First-principles data

Compound  Space group  System  Theory  Remark  Result  experimental value
FeSi2Zr2  C2/m, monoclinic  uniaxial [001] strain of -1.5%, laterally clamped  HSE06  -  density of states within about 0.2 eV of the Fermi energy 0.272 states/eV per atom; elastic strain energy 3.522 meV per atom; σ (uniaxial, tension positive) -4.948 GPa  -
CaIrO3  P6322  +1.5% biaxial strain in the (0001) plane, other dimensions held  r²SCAN  -  computed electronic band gap 0.0 eV  unstrained CaIrO3 (post-perovskite, Cmcm): band gap = 0.34 eV (resistivity)
AgInLiTaTe4  P222, orthorhombic  -  PBEsol  -  formation energy from the elements -0.1 eV/atom  -
MgZn2O3  P-3m1  +0.8% biaxial strain in the (0001) plane  WC  -  computed electronic band gap 1.8 eV  MgZn2O3 (alloy, P63mc): band gap = 3.99 eV (film, optical transmission)
Cs2F5Ir  P4/mmm, tetragonal  -  PET-OMat-S (machine-learned potential)  -  C44 8.06 GPa; maximum phonon frequency at Γ (simulation cell) 539.9 cm-1; VRH Poisson's ratio 0.287; longitudinal wave velocity of the polycrystalline aggregate 2.701 km/s; isotropic aggregate VS 1.475 km/s; θD from elastic constants 171.7 K  -
CCl6SSr6  P4/mmm, tetragonal  -  PBEsol+D3(BJ)  doubtful: it includes the strain energy of another functional's geometry  formation energy from the elements -1.9 eV/atom  -
CdP2Sn  Amm2, orthorhombic  -  mTASK  -  density of states within about 0.4 eV of the Fermi energy 0.070 states/eV per atom  -
CuF3  C2/m, monoclinic  +4.5% [010]/[001] shear strain  MACE-MPA-0+D3(BJ) (machine-learned potential)  -  elastic strain energy 0.779 meV per atom; stress in shear 0.407 GPa  -